Computed values

Formula	Symmetry	System	Functional	Remark	Result	experimental value
hexagonal TiAs	P63/mmc, hexagonal	+1.5% [11-20] uniaxial strain	r²SCAN	-	unit-cell edge length a 3.646 angstrom; unit-cell edge length c 11.98 angstrom; volumetric mass density 5.863 g cm⁻³; average nearest-neighbour interatomic distance 2.558 angstrom; shortest Ti–neighbor distance in the first coordination shell 2.532 angstrom; first-shell Ti bond distance (max.) 2.648 angstrom	unstrained TiAs (P63/mmc): a = 3.64, c = 12.06 Å (powder)
triclinic Bi3SbS4Br4	P1, triclinic	biaxial ε_∥ = +2.4%, (100) plane	SevenNet-0+D3(BJ) (machine-learned potential)	-	E_strain 3.953 meV/atom; mean in-plane stress σ_∥ (positive = tensile) 0.913 GPa	-
thortveitite (Sc2Si2O7)	C2/m, monoclinic	+0.5% [001] uniaxial strain	MACE-MPA-0+D3(BJ) (machine-learned potential)	-	volume per atom 11.7 Å³ per atom	unstrained Sc2Si2O7 (C2/m): volume = 11.47 Å³/atom (diffraction)
tetragonal BeMg3S4	I-42m, tetragonal	-	PBEsol	-	volume per atom 20.2 Å³ per atom	-
Heusler Co2MnGa	Fm-3m	-	LDA+SOC	-	calculated E_gap 0.00 eV	band gap = 0 eV (L2_1 full Heusler, metallic, no gap)
tetragonal ordered PbS0.8Se0.2	I4/mmm, tetragonal	-	r²SCAN	-	volume per atom 27.2 Å³ per atom	-
rhombohedral CdSnO3	R3c, rhombohedral	-	HSE06	-	calculated E_gap 2.46 eV	CdSnO3 (perovskite): band gap = 3.0 eV
trigonal CaAu2AgZn2	P-3m1, trigonal	biaxial ε_∥ = -1%, (0001) plane	HSE06	-	density of electronic states g(E) within roughly 0.2 eV on either side of the Fermi level 0.316 states/eV per atom; mean in-plane stress σ_∥ (positive = tensile) -1.695 GPa	-
orthorhombic ordered InP0.75As0.25	Amm2, orthorhombic	-	optPBE-vdW	-	volume per atom 27.6 Å³ per atom	-
Heusler TiCu2Al	-	-	RPA@r2SCAN	-	formation energy per atom -0.30 eV atom⁻¹	-
tetragonal TaNi6Ga	P4/mmm, tetragonal	-	MS0	-	density of electronic states g(E) within roughly 0.2 eV on either side of the Fermi level 0.308 states/eV per atom	-
tetragonal MgYCu2	P4/mmm, tetragonal	-	PBEsol	-	orientationally averaged ρλ figure of merit 10.81 10⁻¹⁶ Ω m²; ρλ figure of merit for basal-plane transport 11.36 10⁻¹⁶ Ω m²; c-axis resistivity–mean free path product 9.863 10⁻¹⁶ Ω m²; Poisson's ratio from the Hill-averaged bulk and shear moduli 0.309; longitudinal wave velocity of the polycrystalline aggregate 4.506 km s⁻¹; transverse acoustic velocity v_T in polycrystalline form 2.367 km s⁻¹	-
LiZrSe2	P-3m1	+1.5% uniaxial strain along [0001]	MACE-MPA-0 (machine-learned potential)	-	E_strain 1.309 meV/atom; uniaxial stress (tension positive) 1.362 GPa	-
rhombohedral ordered CdS0.75Se0.125Te0.125	R3m, rhombohedral	-	Stillinger-Weber (force field)	-	B_0 58 GPa	-
Al4P3N	P-43m	-	HSE06	-	calculated E_gap 1.29 eV	-
rhombohedral ordered TlGaSe1.5Te0.5	R3m, rhombohedral	-	SCAN+rVV10	-	formation energy per atom -0.31 eV atom⁻¹	-
Ag2POF5	Imm2	-	PBEsol	without LO-TO splitting	highest phonon wavenumber at q = 0 (without LO–TO splitting) 902 cm-1	-
tetragonal MgY2SiN4	I-42m, tetragonal	-	LDA	-	calculated E_gap 1.19 eV	-
orthorhombic Sc2S2Se	Immm, orthorhombic	-	r²SCAN	-	B_0 61 GPa	-
orthorhombic BaSi2	Pnma	-	WC	-	calculated min. direct gap 0.885 eV	BaSi2 (Pnma): smallest direct gap = 1.39 eV (film, 500 nm, 295 K, direct absorption edge from photocurrent spectrum)
rhombohedral CAl4Cl6O	R3m, rhombohedral	-	r2SCAN+D3(BJ)-ATM	doubtful	reciprocal of the direction-averaged inverse hole effective mass 1.513 mₑ	-
A15 V3Pb	Pm-3n	-	HISS	without LO-TO splitting	highest phonon wavenumber at q = 0 (without LO–TO splitting) 276 cm-1	-
MgGeAs2	I-42d	-	HSE06	-	calculated E_gap 1.53 eV	-
monoclinic NbPt2S3Se3	Cm, monoclinic	-	r2SCAN+D3(BJ)	without LO-TO splitting	highest phonon wavenumber at q = 0 (without LO–TO splitting) 402 cm-1	-